According to PBE, rhombohedral Zn₂Cu₃ (R3̄m, No. 166) (+4.5% isotropic strain within the (0001) plane) has a lattice constant a of 2.761 Å, a lattice constant c of 31.05 Å, a density of 7.812 g/cm³, a mean distance to the nearest neighbour of 2.569 Å, a shortest distance from Cu to its first shell of neighbours of 2.548 Å and a longest distance from Cu to its first shell of neighbours of 2.761 Å.
According to PET-OMAD-S (machine-learned potential), trigonal ordered W₀.₅Mo₀.₅N (P3m1, No. 156) (-1.5% isotropic strain within the (101̄0) plane) has a volume of 11.4 Å³ per atom.
According to LDA, hexagonal GaNi₂ (P6₃/mmc, No. 194) (remark: doubtful: it includes the strain energy of another functional's geometry) has a formation energy of -0.38 eV per atom.
According to r2SCAN, monoclinic ordered In₀.₂₅Al₀.₅Ga₀.₂₅As₀.₇₅Sb₀.₂₅ (Cm, No. 8) (Cm ordering, 54% unlike pairs) has a lattice constant a of 13.87 Å, a lattice constant b of 4.169 Å, a lattice constant c of 7.224 Å, a density of 4.721 g/cm³ and a mean distance to the nearest neighbour of 2.500 Å.
According to PBEsol, tetragonal Ca₄PSbO (I4mm, No. 107) (+0.8% isotropic strain within the (001) plane) has a hole mass (harmonic mean over directions) of 0.329 m_e, an energy relative to the unstrained cell of 1.189 meV/atom and a mean in-plane stress, positive in tension of 1.016 GPa.
At the PBEsol level, tetragonal InSc₂YN₄ (P4mm, No. 99) shows an elastic constant C13 of 116.9 GPa, an elastic constant C33 of 284.1 GPa, an elastic constant C44 of 126.3 GPa, a Poisson's ratio (Hill average) of 0.230, a longitudinal speed of sound in a polycrystal of 7.649 km/s and a transverse speed of sound in a polycrystal of 4.529 km/s.
According to LDA, Pb2OF5 (C2/m) has a formation energy of -1.99 eV per atom.
When unstrained BAs (F-43m) is measured, the volume is 13.63 Å³/atom (diffraction). At the GFN1-xTB (tight binding) level, BAs (P63/mmc) (+1.5% uniaxial strain along [11-20]) shows a volume of 17.3 Å³ per atom.
At the MACE-MPA-0 (machine-learned potential) level, tetragonal Fe₂CaPAs (I4mm, No. 107) (-1% uniaxial deformation along [100]) shows an energy relative to the unstrained cell of 0.845 meV/atom and a uniaxial stress, positive in tension of -1.746 GPa.
According to LDA (VWN), ZnGaPS (R3m) (-1.5% biaxial strain in the (0001) plane) has a calculated smallest direct gap of 1.649 eV.
At the PBE level, rhombohedral PdPt₄ (R3̄m, No. 166) (+1.6% isotropic strain within the (0001) plane) shows a strain normal to the (0001) plane of -1.759 %.
According to PBEsol, a sheet of Hg2PBr (remark: doubtful) has a work function of 3.89 eV.
At the HSEsol level, Ga2PN (P-4m2) (at 2 GPa) shows a calculated band gap of 0.24 eV.
According to PBE, CuInSn (P3m1) has a volume of 22.1 Å³ per atom.
According to rev-vdW-DF2, trigonal ordered MoSe₀.₂₅Te₁.₇₅ (P3m1, No. 156) has a hole mass (harmonic mean over directions) of 1.472 m_e.
At the r2SCAN level, hexagonal TiGe (P6₃/mmc, No. 194) (remark: doubtful) shows a volume of 21.4 Å³ per atom.